Computed values

formula	space group	functional	result	experiment
Ca2Ni2GaC	Immm	DFT-r2SCAN	ħω_p (r²SCAN) 3.86 eV; electrical resistivity of a square nanowire 8 nm wide at 300 K (r2SCAN) 17.4 μΩ-cm; ρ_ph(77 K) from Ziman's formula with r2SCAN 1.68 μΩ-cm; phonon-limited temperature coefficient of resistivity α (r2SCAN, 300 K) 0.38 % per K; Drude relaxation time at 300 K (r2SCAN) 26.8 fs; resistivity anisotropy ρ_max/ρ_min 6.19	-
LiPtBi2	P-3m1	DFT-r2SCAN	ħω_p (r²SCAN) 5.27 eV; electrical resistivity of a square nanowire 8 nm wide at 300 K (r2SCAN) 29.8 μΩ-cm; ρ_ph(77 K) from Ziman's formula with r2SCAN 3.46 μΩ-cm; phonon-limited temperature coefficient of resistivity α (r2SCAN, 300 K) 0.347 % per K; Drude relaxation time at 300 K (r2SCAN) 10.7 fs; resistivity anisotropy ρ_max/ρ_min 2.30	-
V6ReGa	Pm-3	DFT-r2SCAN	ħω_p (r²SCAN) 3.21 eV; electrical resistivity of a square nanowire 8 nm wide at 300 K (r2SCAN) 61.2 μΩ-cm; ρ_ph(77 K) from Ziman's formula with r2SCAN 4.76 μΩ-cm; phonon-limited temperature coefficient of resistivity α (r2SCAN, 300 K) 0.39 % per K; Drude relaxation time at 300 K (r2SCAN) 10.0 fs; resistivity ratio of the least conductive to the most conductive direction at the r2SCAN level 1	-
YRu2Ge2	I4/mmm	DFT-r2SCAN	ħω_p (r²SCAN) 4.32 eV; electrical resistivity of a square nanowire 8 nm wide at 300 K (r2SCAN) 24.7 μΩ-cm; ρ_ph(77 K) from Ziman's formula with r2SCAN 3.42 μΩ-cm; phonon-limited temperature coefficient of resistivity α (r2SCAN, 300 K) 0.36 % per K; Drude relaxation time at 300 K (r2SCAN) 12.9 fs; resistivity anisotropy ρ_max/ρ_min 1.94	-
ScPd3H	Pm-3m	DFT-r2SCAN	ħω_p (r²SCAN) 2.32 eV; electrical resistivity of a square nanowire 8 nm wide at 300 K (r2SCAN) 63.7 μΩ-cm; ρ_ph(77 K) from Ziman's formula with r2SCAN 3.02 μΩ-cm; phonon-limited TCR at 300 K 0.419 % per K; Drude relaxation time at 300 K (r2SCAN) 30.7 fs; resistivity ratio of the least conductive to the most conductive direction at the r2SCAN level 1	-
TaBeB	I41md	DFT-r2SCAN	ħω_p (r²SCAN) 2.19 eV; electrical resistivity of a square nanowire 8 nm wide at 300 K (r2SCAN) 76.5 μΩ-cm; ρ_ph(77 K) from Ziman's formula with r2SCAN 0.99 μΩ-cm; phonon-limited TCR at 300 K 0.46 % per K; Drude relaxation time at 300 K (r2SCAN) 98.2 fs; resistivity ratio of the least conductive to the most conductive direction at the r2SCAN level 1.12	-
Zr2PdH2	I4/mmm	DFT-r2SCAN	ħω_p (r²SCAN) 4.90 eV; electrical resistivity of a square nanowire 8 nm wide at 300 K (r2SCAN) 58.1 μΩ-cm; ρ_ph(77 K) from Ziman's formula with r2SCAN 11.14 μΩ-cm; phonon-limited temperature coefficient of resistivity α (r2SCAN, 300 K) 0.35 % per K; Drude relaxation time at 300 K (r2SCAN) 3.8 fs; resistivity anisotropy ρ_max/ρ_min 1.16	-
TiAsTe	Immm	DFT-r2SCAN	ħω_p (r²SCAN) 1.57 eV; electrical resistivity of a square nanowire 8 nm wide at 300 K (r2SCAN) 87.8 μΩ-cm; ρ_ph(77 K) from Ziman's formula with r2SCAN 6.59 μΩ-cm; phonon-limited temperature coefficient of resistivity α (r2SCAN, 300 K) 0.38 % per K; Drude relaxation time at 300 K (r2SCAN) 38.7 fs; resistivity ratio of the least conductive to the most conductive direction at the r2SCAN level 2.37	-
NiSi2P3	Imm2	DFT-r2SCAN	ħω_p (r²SCAN) 2.63 eV; electrical resistivity of a square nanowire 8 nm wide at 300 K (r2SCAN) 33.3 μΩ-cm; ρ_ph(77 K) from Ziman's formula with r2SCAN 5.07 μΩ-cm; phonon-limited TCR at 300 K 0.39 % per K; Drude relaxation time at 300 K (r2SCAN) 20.6 fs; resistivity ratio of the least conductive to the most conductive direction at the r2SCAN level 2.38	-
Pt3TlAs	P4mm	DFT-r2SCAN	ħω_p (r²SCAN) 3.22 eV; electrical resistivity of a square nanowire 8 nm wide at 300 K (r2SCAN) 40.2 μΩ-cm; ρ_ph(77 K) from Ziman's formula with r2SCAN 3.93 μΩ-cm; phonon-limited temperature coefficient of resistivity α (r2SCAN, 300 K) 0.35 % per K; Drude relaxation time at 300 K (r2SCAN) 24.9 fs; resistivity anisotropy ρ_max/ρ_min 1.73	-
Rh6Sn5B2	P-62m	DFT-r2SCAN	ħω_p (r²SCAN) 3.46 eV; electrical resistivity of a square nanowire 8 nm wide at 300 K (r2SCAN) 42.9 μΩ-cm; ρ_ph(77 K) from Ziman's formula with r2SCAN 3.04 μΩ-cm; phonon-limited temperature coefficient of resistivity α (r2SCAN, 300 K) 0.372 % per K; Drude relaxation time at 300 K (r2SCAN) 21.2 fs; resistivity anisotropy ρ_max/ρ_min 1.09	-
Lu3NiGa5	P-62m	DFT-r2SCAN	ħω_p (r²SCAN) 3.04 eV; ρ_ph(77 K) from Ziman's formula with r2SCAN 4.51 μΩ-cm; phonon-limited temperature coefficient of resistivity α (r2SCAN, 300 K) 0.36 % per K; Drude relaxation time at 300 K (r2SCAN) 18.9 fs; resistivity ratio of the least conductive to the most conductive direction at the r2SCAN level 1.16; phonon-limited resistivity at 300 K along the most conductive direction (r2SCAN) 25.28 μΩ-cm	-
Ca2N	R-3m	DFT-r2SCAN	ħω_p (r²SCAN) 2.82 eV; electrical resistivity of a square nanowire 8 nm wide at 300 K (r2SCAN) 26.2 μΩ-cm; ρ_ph(77 K) from Ziman's formula with r2SCAN 0.88 μΩ-cm; phonon-limited temperature coefficient of resistivity α (r2SCAN, 300 K) 0.41 % per K; Drude relaxation time at 300 K (r2SCAN) 62.8 fs; resistivity anisotropy ρ_max/ρ_min 21.39	plasma energy = 2.78 eV (Drude-Lorentz fit to reflectivity)
Hf3AlC2 MAX phase	P63/mmc	DFT-r2SCAN	ħω_p (r²SCAN) 3.69 eV; electrical resistivity of a square nanowire 8 nm wide at 300 K (r2SCAN) 28.8 μΩ-cm; ρ_ph(77 K) from Ziman's formula with r2SCAN 2.81 μΩ-cm; phonon-limited temperature coefficient of resistivity α (r2SCAN, 300 K) 0.392 % per K; Drude relaxation time at 300 K (r2SCAN) 17.7 fs; resistivity ratio of the least conductive to the most conductive direction at the r2SCAN level 4.66	-
HfCu2P2	P-3m1	DFT-r2SCAN	ħω_p (r²SCAN) 2.58 eV; ρ_ph(77 K) from Ziman's formula with r2SCAN 3.52 μΩ-cm; phonon-limited temperature coefficient of resistivity α (r2SCAN, 300 K) 0.38 % per K; Drude relaxation time at 300 K (r2SCAN) 29.2 fs; resistivity ratio of the least conductive to the most conductive direction at the r2SCAN level 1.55; phonon-limited resistivity at 300 K along the most conductive direction (r2SCAN) 19.14 μΩ-cm	-
perovskite LiNiH3	-	DFT-r2SCAN	ħω_p (r²SCAN) 6.27 eV; electrical resistivity of a square nanowire 8 nm wide at 300 K (r2SCAN) 8.2 μΩ-cm; electron-phonon resistivity at 77 K in the Ziman approximation 0.12 μΩ-cm; phonon-limited temperature coefficient of resistivity α (r2SCAN, 300 K) 0.67 % per K; Drude relaxation time at 300 K (r2SCAN) 34.6 fs; resistivity ratio of the least conductive to the most conductive direction at the r2SCAN level 1	-